DFT results

InGa3Se4 (P3m1) by rVV10 → minimum optical phonon frequency ω_min at the Γ point (imaginary modes negative) 19.52 cm-1
rock-salt TaC, -3% biaxial strain in the (001) plane, other dimensions held by PET-OMat-S (machine-learned potential) → minimum optical phonon frequency ω_min at the Γ point (imaginary modes negative) 491.1 cm-1
AlBiSb2 (P-4m2) by DFT (PBE) → minimum optical phonon frequency ω_min at the Γ point (imaginary modes negative) 39.03 cm-1
AlGaInSb3 (Imm2), +2% biaxial strain in the (100) plane, other dimensions held by DFT (PBEsol) → minimum optical phonon frequency ω_min at the Γ point (imaginary modes negative) 44.62 cm-1
NbTa2N3 (P-6) by MACE-MPA-0 (machine-learned potential) → minimum optical phonon frequency ω_min at the Γ point (imaginary modes negative) 80.83 cm-1
AgNb3 (Pm-3m) by DFT (PBEsol) → minimum optical phonon frequency ω_min at the Γ point (imaginary modes negative) 142.8 cm-1
BiRbF6 (R-3) by DFT (PBEsol) → minimum optical phonon frequency ω_min at the Γ point (imaginary modes negative) 57.53 cm-1, mean high-frequency relative permittivity 2.269, n_∞ (orientational average) 1.506, birefringence n_∥ − n_⊥ relative to the optic axis 0.018
ordered Hg0.2Zn0.8S (I-4m2) by MACE-MPA-0 (machine-learned potential) → minimum optical phonon frequency ω_min at the Γ point (imaginary modes negative) 33.34 cm-1
TlAlF4 (P4/mmm), +3% uniaxial strain along [001], other dimensions held by DFT (PBEsol) → minimum optical phonon frequency ω_min at the Γ point (imaginary modes negative) -27.45 cm-1, mean high-frequency relative permittivity 2.793
TiTaCSi (R3m) by MACE-MPA-0 (machine-learned potential) → minimum optical phonon frequency ω_min at the Γ point (imaginary modes negative) 135.8 cm-1
Ge3Si5 (Amm2), -1% biaxial strain in the (100) plane by GFN1-xTB (tight binding) → minimum optical phonon frequency ω_min at the Γ point (imaginary modes negative) 62.98 cm-1
HfZrO4 (Pmmn), +2% biaxial strain in the (001) plane, other dimensions held by DFT (PBEsol) → minimum optical phonon frequency ω_min at the Γ point (imaginary modes negative) -68.05 cm-1, mean high-frequency relative permittivity 5.375, n_∞ (orientational average) 2.318
ordered Sn0.5Si0.5O2 (Cmmm), on the lattice of SnGeO4 by PET-OMat-S (machine-learned potential) → minimum optical phonon frequency ω_min at the Γ point (imaginary modes negative) 156.9 cm-1
AlGa5Sb6 (P31m) by DFT-LDA → minimum optical phonon frequency ω_min at the Γ point (imaginary modes negative) 38.86 cm-1
α-Li2O by DFT (PBE) → minimum optical phonon frequency ω_min at the Γ point (imaginary modes negative) 431.3 cm-1, mean high-frequency relative permittivity 2.924, n_∞ (orientational average) 1.710, birefringence n_∥ − n_⊥ relative to the optic axis 0.000 [lab value: electronic permittivity 2.68 (infrared reflectivity), refractive index 1.64 (at 590 nm)]
Pb2HfZrO6 (P4/mmm), at 9 GPa by MACE-MPA-0+D3(BJ) (machine-learned potential) → minimum optical phonon frequency ω_min at the Γ point (imaginary modes negative) -117.7 cm-1